DFT results

Al3B5N8 (space group Cm) was studied in r2SCAN, where its atomic volume equals 7.5 Å³/atom.

Within PBEsol, α-CdIn₂Se₄ is found to have an atomic volume of 28.3 Å³/atom.

Within PBEsol, Ga5BiAl2O12 (space group R3) is found to have an atomic volume of 10.1 Å³/atom.

Cd₃Te₂Se (space group Cm, monoclinic) was studied in PBE+D3(BJ), where its atomic volume equals 33.0 Å³/atom.

ordered Al₀.₂₅In₀.₇₅P₀.₂₅As₀.₇₅ (space group Pm, monoclinic) was studied in PBE, where its atomic volume equals 27.1 Å³/atom.

Within vdW-DF-cx, MoSi2-type Au₂Al is found to have an atomic volume of 16.5 Å³/atom.

CsK3Li2La2Cl12 (space group P-4m2) was studied in PBE, where its atomic volume equals 30.6 Å³/atom.

TiAl3-type TaPd₃ was studied in PET-MAD-S 1.6 (machine-learned potential), where its atomic volume equals 15.2 Å³/atom. In the lab, it shows a volume of 15.01 Å³/atom (diffraction).

hcp Ti was studied in PBEsol, where its atomic volume equals 16.7 Å³/atom. In the lab, it shows a volume of 17.66 Å³/atom (diffraction).

Within MACE-MPA-0 (machine-learned potential), Rh₂O₃ (space group R-3c, rhombohedral) is found to have an atomic volume of 10.9 Å³/atom.

Na₂InAgH₄O₄ (space group I-42m, tetragonal) was studied in LDA (remark: doubtful: it relaxed to a cell whose proportions differ from the given one's by over 8%), where its atomic volume equals 10.6 Å³/atom.

KBiS₂ (space group P4/mmm, tetragonal) was studied in PBE, where its atomic volume equals 26.7 Å³/atom. When KBiS2 (R-3m) is measured, the volume is 27.18 Å³/atom (293 K, diffraction).